First-principles data

[r2SCAN-L] AgCd2GaS4 in Pmn21: calculated direct band gap = 1.36 eV; vs experimental value: band gap 2.15 eV (300 K)
[B3LYP] Cu3CdTi4O12 in Im-3: calculated direct band gap = 3.34 eV
[DFT-r2SCAN] cubic perovskite BaTiO3: calculated direct band gap = 2.26 eV; vs experimental value: band gap 3.41 eV (thermal gap from high-temperature equilibrium conductivity (above 600 C), conductivity minimum vs PO2)
[r2SCAN0] alpha-GeSe in Pnma: calculated direct band gap = 2.18 eV; vs experimental value: smallest direct gap 1.15 eV (single crystal, room-temperature absorption)
[r2SCAN+D4] orthorhombic NdGaO3 (remark: 4f levels left out): calculated direct band gap = 4.76 eV; vs experimental value: smallest direct gap 6.29 eV (generalized ellipsometry)
[DFT-PBE] Ba3Ta2Se9 in P21/c: calculated direct band gap = 1.30 eV; vs experimental value: band gap 1.6 eV (monoclinic Ba3TM2Se9 type, powder, 298 K, UV-vis diffuse reflectance)
[r2SCAN+rVV10, corrected for spin-orbit coupling] seligmannite PbCuAsS3: calculated direct band gap = 0.62 eV; vs experimental value: band gap 1.33 eV (295 K)
[mTASK] InAlP2 in I-42d, geometry optimized with r2SCAN: calculated direct band gap = 2.94 eV; vs experimental value: Al0.5In0.5P (alloy, F-43m): smallest direct gap 2.61 eV (film, 6e+17 carriers per cm³, p-type cladding layer in laser structure, photoreflectance)
[LC-ωPBE] mixed-valence perovskite CsAuCl3, r2SCAN+rVV10 optimized structure: calculated direct band gap = 5.17 eV
[DFT-PBE] DyVO4 in I41/amd (remark: 4f levels left out): calculated direct band gap = 2.91 eV; vs experimental value: band gap 3.65 eV (powder, diffuse reflectance)
[r2SCAN0] Zn2Mo3O8 in P63mc: calculated direct band gap = 3.96 eV; vs experimental value: smallest direct gap 1.9 eV (single crystal, photoelectrochemical photocurrent spectrum)
[G0W0@r2SCAN, plus r2SCAN's shift by spin-orbit coupling] Pb3Bi(PO4)3 in Cc, geometry optimized with r2SCAN: calculated direct band gap = 5.21 eV